Ca₂Ti₂SnO₈ [#12], (100)-oriented surface, 10.4 Å thick film
functional: HSE06
calculated band gap: 4.05 eV

SrIr2As2 [I4/mmm]
functional: HSE06
calculated band gap: 0.00 eV

Rb₄PtAs₂ [#12]
functional: r2SCAN
calculated band gap: 0.00 eV

TaW₄Mo [#164], (101̄0)-oriented surface, 11.7 Å thick film
functional: HSE06
calculated band gap: 0.00 eV

ordered BaSn₀.₅Ge₀.₅ [#38], (010)-oriented surface, 10.3 Å thick film
functional: LDA
calculated band gap: 0.00 eV

ordered Ba₀.₅Sr₀.₂₅Ca₀.₂₅Se₀.₂₅S₀.₇₅ [#6]
functional: HSE06
calculated band gap: 3.02 eV

K₂MnHgCl₆ [#2], (110)-oriented surface, 14.4 Å thick film
functional: HISS
remark: not the ground state; doubtful: the cells may differ in a second way, such as a distortion that only some of them made, so their differences needn't come from the stated change
calculated band gap: 4.70 eV

Mg₃PdZn [#12]
functional: HSE06
calculated band gap: 0.00 eV

Sc₃Ag₂RhGe₃ [#38]
functional: HSE06
calculated band gap: 0.00 eV

Hf₂RuSi₂ [#127]
functional: HSE12s
calculated band gap: 0.00 eV

Mg2HfGa5 [I4/mmm]
functional: r2SCAN
calculated band gap: 0.00 eV

ordered Mg₀.₂₅Zn₀.₇₅O [#63]
functional: HSE06
calculated band gap: 3.20 eV
measured: Mg0.25Zn0.75O (alloy, P63mc): band gap = 3.83 eV (film, optical absorption)

ordered Cd₀.₅Hg₀.₅S [#33], (100)-oriented surface, 14.3 Å thick film
functional: PBEsol
calculated band gap: 0.79 eV

VMo₄Ir₅ [#123], (101)-oriented surface, 10.8 Å thick film
functional: HSE06
calculated band gap: 0.00 eV

V₃PdCu [#107], (110)-oriented surface, 4.2 Å thick film
functional: r²SCAN+SOC
calculated band gap: 0.00 eV

Sr₂CuAsO [#11]
functional: PBEsol
calculated band gap: 0.53 eV